DFT results

## C54 titanium disilicide in No. 70, +1.5% [010] uniaxial strain
DFT-PBEsol results
lattice constant a: 4.756 Å
lattice constant b: 8.304 Å
lattice constant c: 8.492 Å
density: 4.121 g/cm³
mean distance to the nearest neighbour: 2.523 Å
shortest distance from Ti to its first shell of neighbours: 2.536 Å
measured: TiSi2 (Fddd): a = 4.8, b = 8.268, c = 8.552 Å (diffraction, on the paper's own axes); unstrained TiSi2 (C54, Fddd): density = 4.04 g/cm³

## monoclinic AsBa2Mg4Sb3 in No. 8
DFT-PBEsol results
shear modulus (Hill average): 27.37 GPa
Young's modulus (Hill average): 67.28 GPa
highest zone-centre vibration of the computed cell: 270.4 cm⁻¹
energy of mixing from BaMg2Sb2 and BaMg2As2 in the P-3m1 structure: 12.40 meV/atom
Poisson's ratio (Hill average): 0.229
longitudinal speed of sound in a polycrystal: 4.184 km/s

## zinc-blende gallium monophosphide, (111) biaxial strain, ε = -3%
PBE+D3(BJ) results
calculated band gap: 1.26 eV
measured: unstrained GaP (zincblende, F-43m): band gap = 2.25 eV (300 K)

## cubic AgLi3 in No. 221
DFT-PBEsol results
density of states within about 0.4 eV of the Fermi level: 0.389 states/eV per atom
shear modulus (Hill average): 12.46 GPa
Young's modulus (Hill average): 32.51 GPa
highest zone-centre vibration of the computed cell: 397.3 cm⁻¹
Poisson's ratio (Hill average): 0.304
longitudinal speed of sound in a polycrystal: 3.664 km/s

## zinc-blende aluminium arsenide in No. 216, external pressure of 1 GPa
DFT (r2SCAN) results
volume: 22.7 Å³ per atom
measured: AlAs (F-43m) at ambient pressure: volume = 22.67 Å³/atom (diffraction)

## cubic CuNiTiW in No. 216
PET-OMat-S (machine-learned potential) results
energy of formation: 0.15 eV per atom

## ZnHgS2 in P-4m2
PET-OMAD-S (machine-learned potential) results
volume: 22.0 Å³ per atom

## rhombohedral B6Ti2V in No. 166
PET-OMAD-S (machine-learned potential) results
bulk modulus: 249 GPa

## rhombohedral Al2AsP in No. 166
DFT (LDA) results
remark: without LO-TO splitting
top optical phonon: 327 cm⁻¹

## 4H-zinc monosulfide in No. 186, initial space group P63mc
DFT-PBE results
volume: 20.2 Å³ per atom
measured: volume = 19.81 Å³/atom (4-layer polytype, diffraction)

## hexagonal N3Nb2V in No. 187, same cell size and shape as TaNb2N3
DFT (r2SCAN) results
remark: doubtful
density of states within about 0.2 eV of the Fermi level: 0.093 states/eV per atom

## orthorhombic Mo3Ti in No. 65
DFT (r2SCAN) results
Poisson's ratio (Hill average): 0.312
longitudinal speed of sound in a polycrystal: 6.314 km/s
transverse speed of sound in a polycrystal: 3.298 km/s
elastic Debye temperature: 438.5 K

## antifluorite dilithium selenide in No. 225, (111) biaxial strain, ε = -1%
PBE0 results
calculated smallest direct gap: 5.200 eV

## trigonal C2SiZr in No. 156
DFT (r2SCAN) results
volume: 13.4 Å³ per atom

## tetragonal tantalum trialuminide in No. 139, same cell size and shape as VAl3
DFT-PBEsol results
density of states within about 0.2 eV of the Fermi level: 0.134 states/eV per atom

## α-B in R-3m, -1.6% biaxial strain in the (10-10) plane
PBEsol+D3(BJ) results
hole mass (harmonic mean over directions): 0.275 m_e
measured: unstrained B (β-rhombohedral, R-3m): hole mass = 1.8 m_e